{"compound": "Li2LaAl4", "space_group": "R-3m", "method": "r2SCAN", "room-temperature resistivity [uOhm cm]": 31.5}
{"compound": "tantalum dioxide fluoride", "space_group": "Pmma, no. 51", "method": "HSE06", "theoretical minimum direct band gap [eV]": 4.39, "experiment": "TaO2F (perovskite-type with empty A site, Pm-3m): band gap 4.1 eV (powder, diffuse reflectance)"}
{"compound": "Ti2B2O", "space_group": "R-3m", "method": "PBEsol", "smallest principal value of the phonon-limited resistivity tensor at 300 K [uOhm cm]": 12.19, "electrical resistivity anisotropy ratio (max/min)": 2.02, "Ziman resistivity ρe-ph at T = 77 K [uOhm cm]": 0.64, "phonon-limited (1/ρ)(dρ/dT) at T = 300 K [% per K]": 0.46, "Drude scattering time τ at 300 K [fs]": 17.0, "plasma frequency (PBEsol) [eV]": 4.43}
{"compound": "CsAgH2", "space_group": "R-3m, no. 166", "method": "r²SCAN+rVV10", "density ρ [g/cm3]": 3.42, "energy of cohesion [eV/atom]": 2.20}
{"compound": "Ca2TiSiO6", "space_group": "P2_1/c, no. 14", "method": "r2SCAN", "formation energy [eV/atom]": -3.29}
{"compound": "FeCoAs", "space_group": "P-62m, no. 189", "method": "r2SCAN", "spin polarisation P of the electric current [%]": 0.0, "min. plasma freq. over all directions [eV]": 0.89, "largest principal value of the plasma frequency tensor [eV]": 1.19, "resistivity–mean free path product [10⁻¹⁶ Ω m²]": 70.8, "ρ0λ along the optimal transport axis [10⁻¹⁶ Ω m²]": 61.2, "highest ρλ among the transport axes [10⁻¹⁶ Ω m²]": 102.6}
{"compound": "Pb2In2IBr5", "space_group": "P1, no. 1", "method": "r2SCAN", "magnetization M [μB per atom]": 0.00}
{"compound": "PbBi2Ta2O9", "space_group": "Fmm2, no. 42", "method": "r2SCAN", "formation energy [eV/atom]": -2.26}
{"compound": "CaCdSn2O6", "space_group": "R3, no. 146", "method": "an optimally tuned hybrid (PBE-based, with a spin-orbit correction)", "theoretical optimally tuned hybrid-functional separation between the lowest direct gap and the fundamental gap [eV]": 0.08}
{"compound": "K4OBr2", "space_group": "C2/m, no. 12", "method": "r²SCAN, Reuss's bound at 300 K", "bulk modulus (Reuss bound) at 300 K calculated with r²SCAN [GPa]": 10}
{"compound": "NaPd", "space_group": "R-3m", "method": "r2SCAN", "density ρ [g/cm3]": 5.41, "energy of cohesion [eV/atom]": 2.64, "N(EF) [per eV per atom]": 0.182}
{"compound": "Ba4SnW2O12", "space_group": "R-3m, no. 166", "method": "PBEsol", "density ρ [g/cm3]": 7.71}
{"compound": "RaCuSeF", "space_group": "P4/nmm, no. 129", "method": "r²SCAN+rVV10", "magnetization M [μB per atom]": 0.00}
{"compound": "YRuSi", "space_group": "Pnma, no. 62", "method": "PBEsol, at 300 K with vibrations", "V(300 K) from PBEsol including phonons [A^3/atom]": 17.60}
{"compound": "barium indium niobate", "space_group": "Fm-3m, no. 225", "method": "evGW0 from r²SCAN", "minimum direct band gap (evGW0) [eV]": 5.82}
{"compound": "Ra2SrBr6", "space_group": "P-6, no. 174", "method": "r²SCAN+rVV10", "cell volume per atom [A^3/atom]": 34.0}
{"compound": "K2BeO2", "space_group": "P21/c", "method": "HSE06", "theoretical minimum direct band gap [eV]": 4.92}
{"compound": "Hg2AuSbF6", "space_group": "R3, no. 146", "method": "r2SCAN", "cell volume per atom [A^3/atom]": 15.7}
{"compound": "TlSnTeBr", "space_group": "R3m, no. 160", "method": "r²SCAN+rVV10", "cell volume per atom [A^3/atom]": 34.3}
{"compound": "GeSi5P4", "space_group": "Imm2, no. 44", "method": "r2SCAN", "conduction-band density of states effective mass [mₑ]": 0.52, "m*e along the lightest axis [mₑ]": 0.14, "maximum directional electron effective mass [mₑ]": 1.61, "energy separation to the next conduction band at the CBM [eV]": 0.51, "hole DOS mass [mₑ]": 0.78, "lowest hole effective mass in any crystal direction [mₑ]": 0.12}
{"compound": "sodium yttrium oxide", "space_group": "R-3m, no. 166", "system": "temperature: 300, grain: 20", "method": "Boltzmann equation in r²SCAN", "mean κ_lat at T = 300 K obtained by solving the phonon Boltzmann equation with r2SCAN force constants [W m⁻¹ K⁻¹]": 8.31, "lowest directional κL at 300 K (r2SCAN, phonon BTE) [W m⁻¹ K⁻¹]": 4.30, "r2SCAN Boltzmann-transport lattice thermal conductivity anisotropy (highest/lowest direction) at 300 K": 2.40, "average frequency-normalised phonon linewidth at 300 K (Boltzmann transport, r2SCAN) [%]": 2.3, "Wigner coherence term as a fraction of the total lattice thermal conductivity at 300 K (r2SCAN, Boltzmann transport) [%]": 2, "r2SCAN lattice thermal conductivity at 300 K for a grain size of 20 nm [W m⁻¹ K⁻¹]": 4.1}
{"compound": "ottemannite ditin trisulfide", "method": "HSE06+D3", "theoretical minimum direct band gap [eV]": 1.06, "theoretical band gap including spin-orbit coupling [eV]": 1.02, "density ρ [g/cm3]": 4.98, "formation energy ΔEcp relative to the most competing phases [meV per atom]": 2, "experiment": "band gap 1.09 eV, density 4.806 g/cm³ (ottemannite, calculated from X-ray cell)"}
{"compound": "lithium sulfocyanate", "space_group": "C2/m, no. 12", "method": "r²SCAN+rVV10", "remark": "without LO-TO splitting", "top zone-centre optical mode [1/cm]": 2109}
{"compound": "NaBeBN2", "space_group": "Ima2", "method": "r2SCAN", "formation energy [eV/atom]": -0.99}